With PET-OMat-S+D3(BJ) (machine-learned potential), we obtain for Li<sub>2</sub>InGaO<sub>4</sub> in No. 82 (at 3 GPa) a lowest optical phonon at the zone centre (negative if imaginary) of 148.6 cm⁻¹.

Calculations on CsLiI<sub>2</sub> in No. 129 (+3% uniaxial strain along [001], other dimensions held) with GGA-PBEsol yield a lowest optical phonon at the zone centre (negative if imaginary) of 20.48 cm⁻¹, a mean electronic relative permittivity of 3.302, a long-wavelength refractive index (mean over directions) of 1.817 and a birefringence (extraordinary less ordinary index) of -0.055.

Calculations on Ca<sub>6</sub>AgAuSn<sub>4</sub> in No. 139 with PET-OMat-S (machine-learned potential) yield a lowest optical phonon at the zone centre (negative if imaginary) of 36.55 cm⁻¹.

With GGA-PBEsol, we obtain for HgCd<sub>4</sub>STe<sub>4</sub> in No. 160 (+1.6% biaxial strain in the (0001) plane, other dimensions held) a lowest optical phonon at the zone centre (negative if imaginary) of 18.89 cm⁻¹.

With BEEF-vdW, we obtain for La2PtAl3 in R-3m a lowest optical phonon at the zone centre (negative if imaginary) of 80.16 cm⁻¹.

With GGA-PBEsol, we obtain for Y<sub>2</sub>PdN<sub>2</sub> in No. 139 a lowest optical phonon at the zone centre (negative if imaginary) of 128.9 cm⁻¹.

Calculations on infinite-layer CaCuO<sub>2</sub> (-1% uniaxial strain along [100]) with r2SCAN meta-GGA yield a lowest optical phonon at the zone centre (negative if imaginary) of 137.7 cm⁻¹.

With GGA-PBEsol, we obtain for Y<sub>2</sub>RuTe in No. 166 a lowest optical phonon at the zone centre (negative if imaginary) of 91.81 cm⁻¹.

As measured, unstrained BN (P63/mmc) has a thermal conductivity of 420 W/(m K) (in the basal plane, 295 K, time-domain thermoreflectance). As measured, unstrained BN (phase not stated) has a thermal conductivity of 60 W/(m K) (ceramic, 298 to 373 K). With r²SCAN+rVV10, we obtain for r-boron nitride in No. 160 (-1% uniaxial strain along [11-20]) a lowest optical phonon at the zone centre (negative if imaginary) of 759.9 cm⁻¹, a mean lattice thermal conductivity at 300 K of 208.3 W/(m K), a lattice thermal conductivity across the c axis at 300 K of 308.1 W/(m K) and a mean lattice thermal conductivity at 300 K with a single isotope of each element of 270.0 W/(m K).

Calculations on TiHfTaGe<sub>6</sub> in No. 3 (at 4.5 GPa) with MACE-MPA-0 (machine-learned potential) yield a lowest optical phonon at the zone centre (negative if imaginary) of 97.87 cm⁻¹.

Calculations on MgSnN2 in Cm with SevenNet-l3i5+D3(BJ) (machine-learned potential) yield a lowest optical phonon at the zone centre (negative if imaginary) of 101.5 cm⁻¹.

Calculations on RbLiH<sub>2</sub>I<sub>4</sub> in No. 23 with MACE-MPA-0 (machine-learned potential) yield a lowest optical phonon at the zone centre (negative if imaginary) of -34.87 cm⁻¹.

With HSEsol, we obtain for B2 NiMn in Pm-3m (-0.8% uniaxial strain along [110]) a lowest optical phonon at the zone centre (negative if imaginary) of 262.9 cm⁻¹.

With MACE-MPA-0 (machine-learned potential), we obtain for SrAgO<sub>2</sub> in No. 123 a lowest optical phonon at the zone centre (negative if imaginary) of 66.38 cm⁻¹.

Calculations on BiF3 in Cmcm with PBEsol+D3(BJ) yield a lowest optical phonon at the zone centre (negative if imaginary) of 52.44 cm⁻¹.

As measured, SnO2 (P42/mnm) has an electronic permittivity of 4.1 (approximate value) and a refractive index of 2.04. With r2SCAN meta-GGA, we obtain for tin dioxide (SnO<sub>2</sub>) in No. 61 a lowest optical phonon at the zone centre (negative if imaginary) of 90.99 cm⁻¹, a mean electronic relative permittivity of 4.023 and a long-wavelength refractive index (mean over directions) of 2.006.

With HISS, we obtain for CsCl-type RhIn in No. 221 (+0.8% biaxial strain in the (110) plane) a lowest optical phonon at the zone centre (negative if imaginary) of 168.2 cm⁻¹.

With GGA-PBEsol, we obtain for NaBeSb in No. 194 a lowest optical phonon at the zone centre (negative if imaginary) of 48.60 cm⁻¹, a mean lattice thermal conductivity at 300 K of 6.607 W/(m K), a lattice thermal conductivity across the c axis at 300 K of 9.239 W/(m K), a lattice thermal conductivity along the c axis at 300 K of 1.344 W/(m K) and a mean lattice thermal conductivity at 300 K with a single isotope of each element of 6.658 W/(m K).

With GGA-PBEsol, we obtain for Zr<sub>2</sub>Pt<sub>2</sub>GeSn in No. 160 (on the lattice of Ti2Pt2GeSn) a lowest optical phonon at the zone centre (negative if imaginary) of 88.52 cm⁻¹, a mean electronic relative permittivity of 16.20 and a long-wavelength refractive index (mean over directions) of 4.024.

With GGA-PBEsol, we obtain for Y<sub>4</sub>Hf<sub>3</sub>ZrBi<sub>4</sub> in No. 12 a lowest optical phonon at the zone centre (negative if imaginary) of -28.52 cm⁻¹.

Calculations on Cu<sub>2</sub>MnGeS<sub>2</sub>Te<sub>2</sub> in No. 42 with r2SCAN meta-GGA yield a lowest optical phonon at the zone centre (negative if imaginary) of 49.59 cm⁻¹.

Calculations on CdZn<sub>3</sub>Se<sub>2</sub>Te<sub>2</sub> in No. 8 (+3.6% biaxial strain in the (001) plane, other dimensions held) with r2SCAN meta-GGA yield a lowest optical phonon at the zone centre (negative if imaginary) of 43.96 cm⁻¹.

Experiment gives unstrained SrCO3 (Pnma) a refractive index of 1.61 (at 589 nm). With r²SCAN+D3(BJ)-ATM, we obtain for strontium carbonate (SrCO<sub>3</sub>) in No. 160 (+1% uniaxial strain along [1-100]) a lowest optical phonon at the zone centre (negative if imaginary) of 149.2 cm⁻¹, a mean electronic relative permittivity of 2.735 and a long-wavelength refractive index (mean over directions) of 1.654.

Calculations on Hf<sub>4</sub>W in No. 87 with DFT-LDA yield a lowest optical phonon at the zone centre (negative if imaginary) of 63.55 cm⁻¹.

Calculations on TiCu3 in I4/mmm (on the lattice of TiAl3) with r2SCAN meta-GGA yield a lowest optical phonon at the zone centre (negative if imaginary) of 57.42 cm⁻¹.

Calculations on YScPdPt in No. 38 with PET-OMat-S (machine-learned potential) yield a lowest optical phonon at the zone centre (negative if imaginary) of 85.21 cm⁻¹.

Calculations on HfTi<sub>3</sub>Si<sub>2</sub>C<sub>6</sub> in No. 156 (+1.5% biaxial strain in the (0001) plane) with GGA-PBEsol yield a lowest optical phonon at the zone centre (negative if imaginary) of 43.01 cm⁻¹.

With GGA-PBEsol, we obtain for InAlAsSb in No. 17 a lowest optical phonon at the zone centre (negative if imaginary) of 40.43 cm⁻¹.

Calculations on WAu<sub>3</sub> in No. 194 with GGA-PBEsol yield a lowest optical phonon at the zone centre (negative if imaginary) of -36.57 cm⁻¹.

Calculations on Be<sub>4</sub>SeTe<sub>3</sub> in No. 115 (at 2 GPa) with GFN1-xTB (tight binding) yield a lowest optical phonon at the zone centre (negative if imaginary) of 94.65 cm⁻¹.

With vdW-DF-cx, we obtain for RuPt in No. 129 a lowest optical phonon at the zone centre (negative if imaginary) of 85.22 cm⁻¹.

With PET-OMat-S (machine-learned potential), we obtain for Ga2AsSb in Cm (+3% uniaxial strain along [100]) a lowest optical phonon at the zone centre (negative if imaginary) of 47.02 cm⁻¹.